DFT results

When ClI (P2_1/c, no. 14) is calculated with rev-vdW-DF2, the volume is 35 Å3/atom.
When SrCa2MoN4 (Pmn21) (at 8 GPa) is calculated with N12, the volume is 14 Å3/atom.
We ran DFT (PBEsol) on Ti3C (Pnma, no. 62) and found that its volume is 13 Å3/atom.
We ran hybrid DFT (HSE06) on V3Se (I-42m, no. 121) (+3% uniaxial strain parallel to [001]) and found that its volume is 13 Å3/atom.
When ZnCu2SiSe2Te2 (C2, no. 5) is calculated with DFT (r2SCAN), the volume is 24 Å3/atom.
We ran DFT (r2SCAN) on Pb3Ti5 (P6_3/mcm, no. 193) and found that its volume is 20 Å3/atom.
When C18H14N2S4 (P2_1/c, no. 14) (+0.5% (100) biaxial strain) is calculated with r2SCAN+D3(BJ), the volume is 11 Å3/atom. When unstrained C18H14N2S4 (P21/c) is measured, the volume is 11.28 Å³/atom (295 K, diffraction).
We ran DFT (r2SCAN) on CsNa2As (Fm-3m) and found that its volume is 29 Å3/atom.
When Ga6AlP6As (R3m) (at 3 GPa) is calculated with hybrid DFT (HSE06), the volume is 20 Å3/atom.
We ran DFT (PBEsol) on TaSi3C4 (Amm2, no. 38) and found that its volume is 11 Å3/atom.
We ran PET-OMAD-S (machine-learned potential) on PbTiGeO5 (C2/c) (at 4 GPa) and found that its volume is 13 Å3/atom.
We ran hybrid DFT (HSE06) on PtRuW2 (P4/mmm, no. 123) and found that its volume is 15 Å3/atom.
When CuCaO2 (Cmmm, no. 65) is calculated with MACE-MPA-0 (machine-learned potential), the volume is 12 Å3/atom.
When FeLiSe2 (R-3m, no. 166) is calculated with DFT (PBEsol), the volume is 16 Å3/atom.
We ran DFT (r2SCAN) on SrAgGa3 (I4mm) and found that its volume is 21 Å3/atom.
We ran DFT (r2SCAN) on ZnMg2P2 (Ibam, no. 72) and found that its volume is 18 Å3/atom.
We ran hybrid DFT (HSE06) on NbTaLa2O8 (C2, no. 5) (+0.8% (100) biaxial strain) and found that its volume is 14 Å3/atom.
When AlSc4N5 (R-3m) is calculated with DFT (r2SCAN), the volume is 11 Å3/atom.
We ran DFT (PBEsol) on CdNi6Ta (P4/mmm, no. 123) (-3% (001) biaxial strain) and found that its volume is 12 Å3/atom.
When Cu (I4/mmm) is calculated with DFT (PBEsol), the volume is 11 Å3/atom. Experiment gives Cu (Fm-3m) a volume of 11.79 Å³/atom (293 K, diffraction).
We ran DFT (PBEsol) on InAlB8P6Sb4 (Pm, no. 6) and found that its volume is 16 Å3/atom.
We ran PBEsol+U on YMg4Sr3 (P4/mmm, no. 123) and found that its volume is 33 Å3/atom.
We ran PET-MAD-S 1.6 (machine-learned potential) on Sn8AuPt3 (R-3, no. 148) and found that its volume is 24 Å3/atom.
When Mg2GeO4 (I-42d, no. 122) is calculated with DFT (PBEsol), the volume is 12 Å3/atom. As measured, Mg2GeO4 (Fd-3m) has a volume of 10.01 Å³/atom (diffraction).
When Hf3Y2N4 (P-3m1, no. 164) is calculated with hybrid DFT (HSE06), the volume is 14 Å3/atom.
When C14H10 (P21) (at 6 GPa) is calculated with HSE06+D3(BJ) (remark: doubtful: the cell isn't fully relaxed), the volume is 7 Å3/atom. Measurements on C14H10 (P21) at ambient pressure find a volume of 10.09 Å³/atom (diffraction).
When CdPt5Pd2 (I4/mmm) is calculated with r2SCAN+D3(BJ), the volume is 15 Å3/atom.
When Ca2CdPBi (Cmc2_1, no. 36) (-2.25% uniaxial strain parallel to [100]) is calculated with DFT (PBEsol), the volume is 26 Å3/atom.
When Ti4C2AsSe (P-6m2, no. 187) is calculated with MACE-MPA-0 (machine-learned potential), the volume is 13 Å3/atom.
When FeMg2PN4 (Fmm2, no. 42) is calculated with MACE-MPA-0 (machine-learned potential), the volume is 11 Å3/atom.
We ran DFT (r2SCAN) on Ag2CaSe4 (I4_1/a, no. 88) (at 4 gigapascals) and found that its volume is 22 Å3/atom.
When MoW3N4 (Cm, no. 8) is calculated with DFT (r2SCAN), the volume is 10 Å3/atom.